First-principles data

Task: estimate the MS2 result for Ta$_3$Pd (Pm$\bar{3}$n).
Answer: V/N 16.9 Å³ per atom

Q: What does v2-sregTM give for ZnSnSeO6 (P312) (on the lattice of CdSnSeO6)?
A: The computed minimum direct band gap is 1.190 eV.

Q: What does PET-OMat-S (machine-learned potential) give for HgCdS$_2$ (Cm)?
A: The formation energy is -0.38 eV atom⁻¹.

Q: What does rev-vdW-DF2 give for Ba$_2$CaSbBr$_2$Cl (P4/mmm) (remark: without LO-TO splitting)?
A: The ω$_{max}$(Γ) is 149 cm-1.

Task: estimate the PBEsol result for Ba2Au (Cmce).
Answer: V/N 47.4 Å³ per atom

Q: What does r2SCAN give for CaGa$_4$ (I4/mmm) (using the BaGa$_4$ cell parameters)?
A: The nearest-neighbor distance averaged over all atoms is 2.779 angstrom and the mean Ca-site bond distance (CN = 16) is 3.495 angstrom.

Task: estimate the PBEsol result for Cs$_2$SrMg$_2$S$_4$ (C2/m) (biaxially strained by -1.6% in the (001) plane).
Answer: energy relative to the unstrained structure 2.997 meV per atom and mean in-plane stress σ$_∥$ (positive = tensile) -1.066 GPa

Q: What does GW (G0W0@HSE06) give for KB$_3$S$_5$ (P1) (uniaxial strain ∥ [010]: -1.2%)?
A: The computed energy gap is 4.65 eV.

Task: estimate the PET-OMAD-S (machine-learned potential) result for ramsdellite-type TiO$_2$ (+2.4% biaxial (100) strain at constant perpendicular cell length).
Answer: energy relative to the unstrained structure 10.48 meV per atom and mean in-plane stress σ$_∥$ (positive = tensile) 5.944 GPa

Task: estimate the LDA result for Li2O (Pnma) (-0.8% uniaxial strain along [100]).
Answer: V/N 7.4 Å³ per atom
In the lab, unstrained Li2O (Fm-3m) shows a volume of 8.22 Å³/atom (diffraction).

Task: estimate the HSE06 result for MgYAuAg (F$\bar{4}$3m).
Answer: density of electronic states g(E) within roughly 0.2 eV on either side of the Fermi level 0.528 states/eV per atom and average v$_F$ 7.310 10⁵ m/s

Task: estimate the r2SCAN+SOC result for Sc$_2$CSb (P6$_3$/mmc).
Answer: V/N 18.0 Å³ per atom